Calculated properties

orthorhombic W₃Re(010) surface (space group Immm), 4.4 Å film / r2SCAN / calculated band gap 0.00 eV; vs experiment: bulk W3Re (A15, Pm-3n): band gap 0 eV (a metal, no gap)
monoclinic Si₃GeSn₂ (space group Cm) / PET-OMAD-S (machine-learned potential) / bulk modulus 64 GPa
Co, (001) film, about 12 Å thick / PBE / lattice parameter along the a axis 2.489 Å / mean distance to the closest neighbouring atom 2.466 Å / distance between the outermost atomic planes 10.52 Å
η-TiNi3 (space group P63/mmc), (0001) surface, 14.6 Å film / EAM (force field) / surface formation energy 1.73 J/m2
trigonal ordered Mg₀.₁₂₅Zn₀.₈₇₅O (space group P3m1) / PBE / lattice parameter along the a axis 3.284 Å / length of lattice vector c 21.09 Å
tetragonal ordered Hf₀.₂₅Zr₀.₇₅O₂ (space group I-42m), oxygen-site nitrogen (N_O) (next to 1 Hf and 1 Zr), 1 in 16 / PBE / lattice parameter along the a axis 5.146 Å / length of lattice vector c 10.46 Å / average bond length at the dopant site (2 nearest neighbors) 2.081 Å / relative variation of the volume per atom 0.625 %
MnP-type palladium monogermanide (space group Pnma) / PBEsol / lattice parameter along the a axis 5.708 Å / cell parameter along the b axis 3.579 Å / length of lattice vector c 6.198 Å / mass per unit volume 9.394 g cm⁻³ / mean distance to the closest neighbouring atom 2.483 Å / shortest interatomic contact 2.483 Å; vs experiment: a = 5.8, b = 3.5 Å (powder, X-ray diffraction, on the paper's own axes)
hexagonal CsLuS₂ (space group P6₃/mmc) / PBEsol / lattice parameter along the a axis 3.949 Å / length of lattice vector c 15.78 Å; vs experiment: a = 3.98 Å